Simulation summary

According to TASK, ZnHgCd₂STe₃ in Amm2, no. 38 has an electron effective mass of 0.14 electron masses.
At the r2SCAN+D3(BJ) level, PtSnS₂Se₂ in C2/m, no. 12 shows a hole mass (harmonic mean over directions) of 0.409 m_e.
According to MACE-MPA-0 (machine-learned potential), Al₆Zn₂Au in P-62m, no. 189 has an elastic constant C44 of 16.96 GPa, a Poisson's ratio (Hill average) of 0.403, a longitudinal speed of sound in a polycrystal of 4.165 km/s, a transverse speed of sound in a polycrystal of 1.677 km/s and an elastic Debye temperature of 220.8 K.
According to r2SCAN, Al₂Se₃ in Cc, no. 9 has a shortest distance from Al to its first shell of neighbours of 2.313 Å and a longest distance from Al to its first shell of neighbours of 2.450 Å.
At the WC level, PbNiScLi in F-43m, no. 216 shows a calculated smallest direct gap of 0.905 eV.
At the TM level, scheelite NbYO₄ shows a volume of 12.3 Å³ per atom. Experimentally, NbYO4 (C2/c) has a volume of 12.36 Å³/atom (diffraction).
At the HISS level, Sn₂Ge₃C in P3m1, no. 156 (+2.4% biaxial strain in the (10-10) plane) shows a volume of 22.6 Å³ per atom.
According to PBEsol, Hf₂GeN₄ in I-42d, no. 122 has a formation energy of -1.09 eV per atom.
According to PBEsol, SrAuIn2Ge in I4mm (-0.5% uniaxial strain along [110]) has a lowest optical phonon at the zone centre (negative if imaginary) of 52.78 cm⁻¹.
At the SCAN level, NiSiO₃ in R-3, no. 148 (-1.5% uniaxial strain along [0001]) shows a magnetic moment of 0.40 μB per atom.
According to r2SCAN, In5GaP4Bi2 in P3m1 has a lowest optical phonon at the zone centre (negative if imaginary) of 17.31 cm⁻¹.
At the PBEsol level, Ru2RhNi in P2/m shows a lowest optical phonon at the zone centre (negative if imaginary) of 105.7 cm⁻¹, an electron-phonon coupling constant λ of 0.550 and an electrons' mean free path at 300 K of 4.158 nm.
At the r2SCAN+rVV10 level, InPbTe in R-3m shows a formation energy of -0.15 eV per atom.
According to r2SCAN, Na₂RbSbO₄ in I-42m, no. 121 (+3% biaxial strain in the (001) plane, other dimensions held) has a static dielectric constant of 7.0.
At the r2SCAN+D3(BJ) level, Sn3S4Se2 in C2/m (-3% uniaxial strain along [010]) shows a volume of 23.9 Å³ per atom.
According to PBEsol, MgHg2Zn3Te6 in P3m1 has a volume of 31.0 Å³ per atom.